At the DFT-r2SCAN level, Al9 Co2 (P2₁/c) shows a formation enthalpy of -0.28 eV/atom. Experiment gives it a formation enthalpy of -330 kJ/mol, or -0.31 eV/atom.
According to r²SCAN+rVV10, beta-CsPbBr₃ has a volume of 39.5 Å³/atom. As measured, CsPbBr3 (Pnma) has a volume of 39.66 Å³/atom (293 K, diffraction).
According to DFT-r2SCAN, LaIrSn (P-62m) has a ρ of 10.80 g/cm³, a ΔE vs. competing phases of -57 meV atom⁻¹, a cohesive energy of the solid of 5.63 eV/atom and a total DOS at the Fermi energy of 0.68 per eV per atom.
According to DFT-r2SCAN, Ba1 N6 (P2₁/m) has a volume of 16.2 Å³/atom.
At the DFT-HSE06 level, ⅔ NC + ⅓ As on the C face of 3C-SiC(111) at −3% strain shows an IP of 10.0 eV and a surface electron affinity of 8.00 eV.
According to DFT-r2SCAN, Re4 Si2 Tb1 (Cmmm) has a volume of 16.5 Å³/atom.
At the r²SCAN+rVV10 level, As1 Ba1 Cs1 (F4̄3m) shows a magnetic moment of 0.00 μB/atom.
At the DFT-r2SCAN level, Ca1 Sn1 Sr1 (Pnma) shows a volume of 35.0 Å³/atom. In experiments on it, the volume is 35.12 Å³/atom (diffraction).
At the Tsu-Esaki tunnelling with the PBEsol/HSE06 barrier and PBEsol band mass level, HfN/2.83 nm HfO₂/0.5 nm SiO₂ (cap plane: 1 Al, O plane: 2 C + 1 N) shows a common logarithm of the gate leakage current per unit area of -8.05 A/cm².
According to our DFT code (r²SCAN), boron-doped diamond (C) with [B] = 10^18.5 cm⁻³ grown at 1700 °C (remark: an upper limit) has a log₁₀ of the charge carried by compensating defects in e per cm³ of 12.
According to r²SCAN solubility by mass action in a pair-diffusion simulation, Si:P (60 nm, 1×10²¹ cm⁻³) on Si:In (1×10¹⁸ cm⁻³) annealed 0.001 s at 1175 °C with interstitial ratio CI/CI* = 0.6 has a surface concentration of electrically active dopant of 26.8 10¹⁹ cm⁻³.
According to our DFT code (r²SCAN), (Cd, O)-codoped GaSe (10^17.25 and 10^16 cm⁻³, respectively) grown at 575 °C and an anion share of 1 (remark: an upper limit) has a log₁₀ of the charge carried by compensating defects in e per cm³ of 12.
According to our DFT code (r²SCAN), SnSe, doped with 10^17.5 cm⁻³ Na, grown at 480 °C with anion share 1 has a base-10 logarithm of the hole concentration per cm³ of 19.96, an acceptor energy level of 0.00104 eV, a log₁₀ of the charge carried by compensating defects in e per cm³ of 13.29 and a dopant supersaturation of -0.525 eV.
According to r²SCAN+rVV10, HgIn₂S₄ thiospinel has a formation enthalpy of -0.65 eV/atom.
At the DFT code (LDA, rigid bands) level, the F/Ge₁Si₁/H stack (1.2% tensile strain, 1.5E13 electrons/cm²) shows a Stark-induced change in the band gap of 24 meV.
According to r²SCAN+rVV10, Cd3 Cl10 Hg2 (R3̄m) has a ρ of 4.85 g/cm³, a ΔE vs. competing phases of 11 meV atom⁻¹ and a cohesive energy of the solid of 2.42 eV/atom.
At the r²SCAN+rVV10 level, a (0001) slab of trigonal In₂S₃ shows a surface formation energy of 0.13 J/m2.
At the DFT-r2SCAN level, As1 Rh3 Te3 (Cm) (treated as non-magnetic) shows a volume of 20.8 Å³/atom.
According to DFT-r2SCAN, Bi5 Cu4 S10 (C2/m) has a magnetic moment of 0.00 μB/atom.
At the DFT-r2SCAN level, a neutral oxygen vacancy in double perovskite Ca₂ScNbO₆ (O-rich) shows a ΔEf of 6.87 eV.
At the r²SCAN+rVV10 level, P-AuBr shows a volume of 27.2 Å³/atom. Experimentally, AuBr (P42/ncm) has a volume of 28.02 Å³/atom (diffraction).
At the VASP (PBEsol) level, a crystal of WS₂ with niobium doping of 10^20.55 per cm³, thermally annealed at 425 °C following 1100 °C growth at anion share 0.85 under hydrogen at 10^−3.5 bar (remark: hydrogen from H2 or its compound with the anion, whichever gives it the lower chemical potential) shows a base-10 logarithm of the hole concentration per cm³ of 20.55, an acceptor energy level of 0.110 eV and a dopant supersaturation of -0.315 eV.
According to DFT-PBE, Ag1 Mg1 Pt8 (C2/m) has a magnetic moment of 0.00 μB/atom.
At the r²SCAN+rVV10 level, Bi1 Ca1 Cl6 Na1 (P312) shows an electron band mass of 1.22 m_e.